K3Ag3P2 (space group R-3m)
functional: DFT (PBEsol)
remark: without LO-TO splitting
maximum zone-center phonon frequency (no LO-TO splitting): 322 cm^-1

GaSrSi (space group I41md)
functional: DFT (PBEsol)
remark: without LO-TO splitting
maximum zone-center phonon frequency (no LO-TO splitting): 331 cm^-1

TlNbOBr4 (space group C2), +5.4% shear strain between [010] and [100]
functional: rVV10
remark: without LO-TO splitting
maximum zone-center phonon frequency (no LO-TO splitting): 647 cm^-1

Ag2ZnSnTe4 (space group I-4), +0.75% biaxial strain in the (001) plane
functional: DFT-LDA
remark: without LO-TO splitting
maximum zone-center phonon frequency (no LO-TO splitting): 183 cm^-1

MgNiCuZn (space group F-43m), at 2.5 GPa
functional: DFT-LDA
remark: without LO-TO splitting
maximum zone-center phonon frequency (no LO-TO splitting): 350 cm^-1

GeSi2 (space group P-3m1), at 1 GPa
functional: r2SCAN meta-GGA
remark: without LO-TO splitting
maximum zone-center phonon frequency (no LO-TO splitting): 502 cm^-1

MgCdPd3Si (space group R3m), -1.6% uniaxial strain along [1-100]
functional: MACE-MPA-0 (machine-learned potential)
remark: without LO-TO splitting
maximum zone-center phonon frequency (no LO-TO splitting): 334 cm^-1

Co3WSi4 (space group R3)
functional: GFN1-xTB (tight binding)
remark: without LO-TO splitting
maximum zone-center phonon frequency (no LO-TO splitting): 425 cm^-1

Co3Si (space group P63/mmc), uniaxial strain ∥ [0001]: -2.4%
functional: DFT (PBEsol)
remark: without LO-TO splitting
maximum zone-center phonon frequency (no LO-TO splitting): 408 cm^-1

SrAl4S7 (space group C2/c), +2% uniaxial strain along [010], other dimensions held
functional: r2SCAN meta-GGA
remark: without LO-TO splitting
maximum zone-center phonon frequency (no LO-TO splitting): 520 cm^-1

rock-salt indium monophosphide (space group Fm-3m), (110)-plane biaxial strain: -0.5%
functional: vdW-DF-C09
remark: without LO-TO splitting
maximum zone-center phonon frequency (no LO-TO splitting): 183 cm^-1
experiment: unstrained InP (zinc blende (B3), F-43m): highest zone-centre phonon = 306.9 cm⁻¹ (confocal micro-Raman)

V2TiWS8 (space group Pmm2)
functional: rVV10
remark: without LO-TO splitting
maximum zone-center phonon frequency (no LO-TO splitting): 398 cm^-1

PbHg2SSe2 (space group P3m1)
functional: DFT (PBEsol)
remark: without LO-TO splitting
maximum zone-center phonon frequency (no LO-TO splitting): 259 cm^-1

MgSrO4 (space group C2)
functional: PET-MAD-S 1.6 (machine-learned potential)
remark: without LO-TO splitting
maximum zone-center phonon frequency (no LO-TO splitting): 871 cm^-1

Zn2Cs (space group Imma)
functional: DFT-LDA
remark: without LO-TO splitting
maximum zone-center phonon frequency (no LO-TO splitting): 276 cm^-1

CoNiZn2 (space group P4/mmm)
functional: HISS
remark: without LO-TO splitting
maximum zone-center phonon frequency (no LO-TO splitting): 247 cm^-1

Zr2HfS3Se3 (space group P3m1)
functional: r2SCAN+D3(BJ)
remark: without LO-TO splitting
maximum zone-center phonon frequency (no LO-TO splitting): 331 cm^-1

Bi4Mg5Sr (space group P-3m1)
functional: r2SCAN meta-GGA
remark: without LO-TO splitting
maximum zone-center phonon frequency (no LO-TO splitting): 237 cm^-1

Pd2RbCs3Te4 (space group C2)
functional: DFT (PBEsol)
remark: without LO-TO splitting
maximum zone-center phonon frequency (no LO-TO splitting): 201 cm^-1

Cu5W (space group R32)
functional: DFT (PBEsol)
remark: without LO-TO splitting
maximum zone-center phonon frequency (no LO-TO splitting): 240 cm^-1

Ga4NP2Sb (space group P-4m2)
functional: SevenNet-l3i5 (machine-learned potential)
remark: without LO-TO splitting
maximum zone-center phonon frequency (no LO-TO splitting): 346 cm^-1

Sr2ZnAl (space group R3m)
functional: PET-OMat-S (machine-learned potential)
remark: without LO-TO splitting
maximum zone-center phonon frequency (no LO-TO splitting): 250 cm^-1

Ag2CuSr3As3 (space group R32), (10-10)-plane biaxial strain: -2%
functional: r2SCAN meta-GGA
remark: without LO-TO splitting
maximum zone-center phonon frequency (no LO-TO splitting): 227 cm^-1

GaNiTa (space group F-43m), (001)-plane biaxial strain: +1%
functional: PET-OMat-S (machine-learned potential)
remark: without LO-TO splitting
maximum zone-center phonon frequency (no LO-TO splitting): 260 cm^-1